First-principles data

Q: What does HSE06 give for Cd3PbTe4 (Amm2)?
A: The calculated band gap Eg is 0.6 eV.

Q: What does SevenNet-0 (machine-learned potential) give for Ge3C (C2/m) (+2% biaxial strain in the (010) plane)?
A: The V/N is 18 Å³/atom.

Task: estimate the Stillinger-Weber (force field) result for zinc-blende ZnS (F-43m) ([110], [001] shear strain component = +3%).
Answer: lowest Γ-point phonon frequency excluding acoustic modes (imaginary reported as negative) 470.6 cm-1

Task: estimate the LDA result for a sheet of Sb2Te3 (+2% uniaxial strain in its plane, at right angles to a shortest lattice vector).
Answer: cell length a 4.181 angstrom, unit cell dimension b 10.57 angstrom, mean NN distance 2.893 angstrom, z_max − z_min of the atomic positions 6.345 angstrom, smallest first-neighbour distance of antimony 2.829 angstrom and longest Sb bond length in the first coordination shell 3.290 angstrom

Task: estimate the PBE result for Ca2Ni4Cu2P5 (I4/mmm).
Answer: largest on-site spin moment 0.000 μB

Task: estimate the rev-vdW-DF2 result for an isolated sheet of gallium(II) sulfide (biaxially strained in plane by +3%) (remark: doubtful: the cell isn't fully relaxed).
Answer: calculated band gap Eg 1.6 eV

Task: estimate the HSE06@PBE result for cubic perovskite calcium hafnate.
Answer: calculated band gap Eg 5.4 eV

Task: estimate the PBEsol result for TaNbO5 (Pm) (+2% uniaxial strain along [100], other dimensions held) (remark: doubtful).
Answer: conduction-band effective mass 0.69 m0

Q: What does HSE06@PBE give for a sheet of MoSeTe (+3.6% biaxial strain in its plane)?
A: The IP is 5.3 eV.

Q: What does PBE give for HfSn3O8 (P2/m) (under biaxial strain of +2.4% in the (001) plane)?
A: The orientationally averaged effective hole mass (harmonic average) is 2.135 m0, the strain energy is 11.21 meV/atom and the avg. in-plane stress (+ = tension) is 5.800 GPa.

Task: estimate the HSE06 result for ScGaN2 (Pna21).
Answer: calculated band gap Eg 4.4 eV

Task: estimate the EAM (force field) result for γ-titanium aluminide (at p = 9 GPa).
Answer: V/N 16 Å³/atom

Q: What does PBEsol give for TaNb4N5 (Cm) (uniaxial strain ∥ [001]: -1%)?
A: The D(E) averaged from about 0.2 eV below to about 0.2 eV above EF is 0.105 states/eV per atom, the strain energy is 2.309 meV/atom and the tension-positive uniaxial stress is -6.550 GPa.

Q: What does MACE-MPA-0 (machine-learned potential) give for FeSi-type cobalt monogermanide?
A: The V/N is 12 Å³/atom.

Task: estimate the r²SCAN result for B2 MgAg.
Answer: V/N 18 Å³/atom
Experiment gives it a volume of 17.64 Å³/atom (diffraction).

Q: What does PET-OMAD-S+D3(BJ) (machine-learned potential) give for Cd2AsCl (P3m1)?
A: The VRH shear modulus G is 8.02 GPa, the E_Hill is 22.16 GPa, the elastic tensor component C11 is 67.18 GPa, the elastic tensor component C12 is 50.18 GPa, the elastic tensor component C13 is 19.72 GPa and the elastic tensor component C33 is 25.07 GPa.

Q: What does PBEsol give for Cs2ZrF6 (P-3m1) (remark: doubtful)?
A: The formation energy is -3.4 eV/atom.

Task: estimate the optB88-vdW result for TaSn (P63/mmc).
Answer: D(E) averaged from about 0.2 eV below to about 0.2 eV above EF 1.136 states/eV per atom and average Fermi velocity 2.974 10⁵ m/s

Q: What does PBEsol give for Bi2PbSnO6 (R-3)?
A: The conduction-band effective mass is 0.69 m0.

Task: estimate the PBEsol result for In2PAs (I-42d) (remark: doubtful: the gap is so narrow that the bands may be crossed or inverted).
Answer: calculated band gap Eg 0.1 eV

Task: estimate the GW (G0W0 from PBE) result for wurtzite beryllium telluride.
Answer: calculated band gap Eg 3.0 eV
When BeTe (F-43m) is measured, the band gap is 2.8 eV (indirect).

Task: estimate the PBE result for Mg2TiSiO6 (R3) (at p = 6 GPa).
Answer: V/N 9 Å³/atom

Q: What does r²SCAN give for RbLaS2 (R-3m) (under biaxial strain of -2.4% in the (10-10) plane)?
A: The c lattice constant is 22.42 angstrom, the theoretical density is 4.006 g/cm^3, the mean NN distance is 3.003 angstrom, the smallest first-neighbour distance of lanthanum is 2.896 angstrom, the longest La bond length in the first coordination shell is 2.929 angstrom and the strain component in the direction normal to (10-10) is 1.606 %.
Experiment gives unstrained RbLaS2 (R-3m) c = 22.93 Å (X-ray diffraction).

Q: What does PBE give for Be10ZnCdO12 (P1)?
A: The V/N is 8 Å³/atom.